DFT results

ordered In₀.₆Al₀.₄As (No. 44) by PET-MAD-S 1.6+D3(BJ) (machine-learned potential) (remark: without LO-TO splitting) => highest-frequency Γ mode without LO–TO splitting 353 cm⁻¹
La₄CuIn₃ (No. 25) by MACE-MPA-0 (machine-learned potential) => cell volume per atom 31.2 Å³ per atom
CaAu₂P₄ (No. 139) by GGA-PBEsol => E_form -0.23 eV atom⁻¹
LaCuSb (P-6m2), on the lattice of LaPtSb by BEEF-vdW => basal-plane ρλ 17.88 10⁻¹⁶ Ω m², ρλ product along [001] 14.71 10⁻¹⁶ Ω m²
Ru₃Al (No. 225) by PBEsol+DMFT => largest persistent d-electron local moment in the paramagnet 0.774 Bohr magnetons, largest instantaneous d-shell magnetic moment 1.737 Bohr magnetons, mass enhancement m*/m 1.804
W₂Rh (No. 227) by GGA-PBEsol => lowest q = 0 optical phonon frequency ν_opt (minus sign if imaginary) 45.12 cm⁻¹
AgCuIn2S4 (I-4) by TASK => calculated VBM–CBM gap 0.99 eV
Ta2WN3 (Amm2) by SevenNet-0 (machine-learned potential) => cell volume per atom 10.8 Å³ per atom
Sr₄GeTeI₂ (No. 10), -1.5% axial strain in the [100] direction by PBEsol+D3(BJ) => cell volume per atom 34.7 Å³ per atom
ordered In₀.₈Al₀.₂Sb (No. 82) by PET-OMat-S (machine-learned potential) => cell volume per atom 35.2 Å³ per atom
antiperovskite Sr₃SnO (No. 221) by SevenNet-0 (machine-learned potential) => ω_max(Γ) of the simulation cell 244.3 cm⁻¹
RbInBr₆ (No. 1) by GGA-PBEsol => VRH shear modulus G 2.61 GPa, E_Hill 6.77 GPa, Poisson's ratio (Hill) 0.296, polycrystalline longitudinal sound velocity 1.579 km s⁻¹, transverse wave speed cT in a polycrystalline solid 0.850 km s⁻¹
LaSn (Cmcm) by SG4 => near-Fermi-level density of states (DOS, window half-width ≈ 0.2 eV) 0.797 states/eV per atom, mean magnitude of the group velocity on the Fermi surface 3.350 10⁵ m/s
Zr₂PdNi₃Al₂ (No. 156) by GGA-PBEsol => incompressibility 162 GPa
La₂CoRh₂Ni (No. 12) by GGA-PBEsol (remark: without LO-TO splitting) => highest-frequency Γ mode without LO–TO splitting 247 cm⁻¹
Sr₄SnSe₅ (No. 166) by GGA-PBEsol => Debye characteristic temperature from elastic data 258.3 K
CaSnTe₂ (No. 123) by PET-OMAD-S (machine-learned potential) (remark: doubtful: the cell and its end members may not have kept one structure) => alloy formation enthalpy from the Fm3̄m parent compounds SnTe and CaTe 7.819 meV atom⁻¹
Zr₂SiGeO₈ (No. 119), +2% (110) biaxial strain by r²SCAN => a 6.662 Å, cell parameter along the c axis 6.251 Å, ρ_calc 4.927 g/cm3, avg. NN distance rNN 1.766 Å, smallest first-neighbour distance of zirconium 2.104 Å, maximum first-shell bond length around zirconium 2.365 Å
baddeleyite-type titania (No. 14), applied [100]–[010] shear of +4.5% by GGA-PBEsol => E(ε) − E(0) 7.914 meV atom⁻¹, shearing stress (τ) 5.854 GPa
BaSrAuSb (F-43m) by MS2 => E_form -0.89 eV atom⁻¹
CsIrS₂ (No. 164) by MS1 => calculated VBM–CBM gap 1.52 eV
Ba₂AlBiO₆ (No. 225) by revM06 => calculated VBM–CBM gap 3.30 eV
LaH2I (P-3m1), +3.6% shear strain between [11-20] and [0001] by r²SCAN+rVV10+SOC => calculated Eg (direct) 2.927 eV
tetragonal TlInTe2 (I4/mcm), at 4.5 GPa by WC => cell volume per atom 27.7 Å³ per atom [expt.: TlInTe2 (I4/mcm) at ambient pressure: volume 32.28 Å³/atom (diffraction)]
Ta3CrRu4 (Im-3m), on the lattice of V3CrRu4 by GGA-PBEsol => lowest q = 0 optical phonon frequency ν_opt (minus sign if imaginary) 28.04 cm⁻¹
ScPtCo₂ (No. 123), under an applied pressure of 10 GPa by r²SCAN (remark: without LO-TO splitting) => highest-frequency Γ mode without LO–TO splitting 304 cm⁻¹
Rh2PdZn3 (P4/mmm) by r²SCAN => E_form -0.52 eV atom⁻¹
Ca₂Zn₃O₅ (No. 166) by HSE => calculated VBM–CBM gap 3.82 eV
ordered Mg₀.₅Hg₀.₅O (No. 166), +1% axial strain in the [11̄00] direction by DFT-LDA => calculated VBM–CBM gap 1.84 eV
LuRhF6 (R-3) by r²SCAN0 => cell volume per atom 14.7 Å³ per atom
LiNbO3-type ZnTiO3 (R3c), +1.6% uniaxial strain along [1-100], other dimensions held by GGA-PBEsol (remark: without LO-TO splitting) => highest-frequency Γ mode without LO–TO splitting 754 cm⁻¹
CaPd₂Sb (No. 166) by HSE (remark: without LO-TO splitting) => highest-frequency Γ mode without LO–TO splitting 199 cm⁻¹